Computed values

r2SCAN predicts that Ru3As2P4 [Pnnm, #58] has a formation energy from the elements of -0.6 eV atom⁻¹. r2SCAN+U, with Eu²⁺ and U = 5 eV gives the strontium europium fluoride SrEuF4 [P4/mmm, #123] a lowest empty 4f level in r2SCAN+U of 15.5 eV and a r2SCAN+U energy of the highest occupied 4f state of 4.7 eV. HSE06 gives NaCuSe2 [I-4m2] a volume of 22 Å³ per atom. HSE06 predicts that silver orthothiophosphate [Pmn21, #31] has a computed min. direct gap of 2.25 eV. Experimentally, it has an optical gap of 2.43 eV (at room temperature, by diffuse reflectance). r2SCAN predicts that the titanium ruthenium germanide TiRuGe [P-62m, #189] has a net magnetic moment μ of 0.0 μB per atom. PBE predicts that Na2CdPb intermetallic [F-43m, #216] has a computed VBM–CBM gap of 0.0 eV. r2SCAN predicts that antimony(III) oxide fluoride [Pna21, #33] has a crystal density of 4.85 g/cm3 and an E_coh per atom of 3.96 eV atom⁻¹. PBEsol+DMFT at 600 K with U = 4.6 eV and J = 0.75 eV, paramagnetic predicts that dimolybdenum trioxide [R-3c, #167] (u: 4.6, j: 0.75, double counting: following, kelvin: 600) has an energy gap from paramagnetic DMFT of 1.2 eV, a largest dynamically screened local magnetic moment along a single axis in the paramagnetic phase (DMFT) of 2.7 μ_B and a largest DMFT instantaneous local moment m_inst along the spin quantisation axis of 2.89 μ_B.